We ran hybrid DFT (HSE06) on Fe3Al2Pb (P-6m2, no. 187) and found that its cell volume per atom is 17.4 A^3/atom.
When RbCd5 (P6/mmm) is calculated with DFT (PBEsol), the cell volume per atom is 26.3 A^3/atom.
We ran N12 on Li2MgPbSe3S (P1, no. 1) and found that its cell volume per atom is 25.1 A^3/atom.
We ran GFN1-xTB (tight binding) on Si3C (C2/m, no. 12) (-1.5% (001) biaxial strain) and found that its cell volume per atom is 16.1 A^3/atom.
We ran SevenNet-l3i5 (machine-learned potential) on Pd2AgAu (P2/m) and found that its cell volume per atom is 16.6 A^3/atom.
When Au3AgBi2 (I4/mmm, no. 139) is calculated with HSE12s, the cell volume per atom is 24.2 A^3/atom.
We ran DFT (r2SCAN) on AgLiZnTe2 (P3m1, no. 156) and found that its cell volume per atom is 24.9 A^3/atom.
When InGa2AlP4 (P-4m2, no. 115) is calculated with DFT-LDA, the cell volume per atom is 21.2 A^3/atom.
When As2OS2 (Cmc21, no. 36) is calculated with rVV10, the cell volume per atom is 20.4 A^3/atom.
We ran PET-OMAD-S (machine-learned potential) on VMoSi2C4 (P3m1, no. 156) (pressurized to 4 GPa) and found that its cell volume per atom is 10.9 A^3/atom.
We ran r2SCAN+SOC on Cu2As (Fm-3m, no. 225) and found that its cell volume per atom is 15.1 A^3/atom. Measurements on Cu2As (P4/nmm) find a volume of 14.21 Å³/atom (diffraction).
When K2CaCdP2 (P-4m2, no. 115) is calculated with DFT-LDA, the cell volume per atom is 25.8 A^3/atom.
When Ca2MgN2 (Cc) is calculated with DFT (PBEsol), the cell volume per atom is 15.8 A^3/atom.
When potassium hydrosulfide (R3m, no. 160) is calculated with PET-OMAD-S (machine-learned potential), the cell volume per atom is 22.3 A^3/atom.
We ran r2SCAN+rVV10 on Nb2PdSi2 (Immm, no. 71) (under uniaxial strain of +0.75% in the [100] direction) and found that its cell volume per atom is 15.2 A^3/atom.
When zincblende cadmium selenide (F-43m, no. 216) (under uniaxial strain of +1% in the [110] direction) is calculated with Stillinger-Weber (force field), the cell volume per atom is 27.8 A^3/atom. As measured, unstrained CdSe (P63mc) has a volume of 28.05 Å³/atom (diffraction).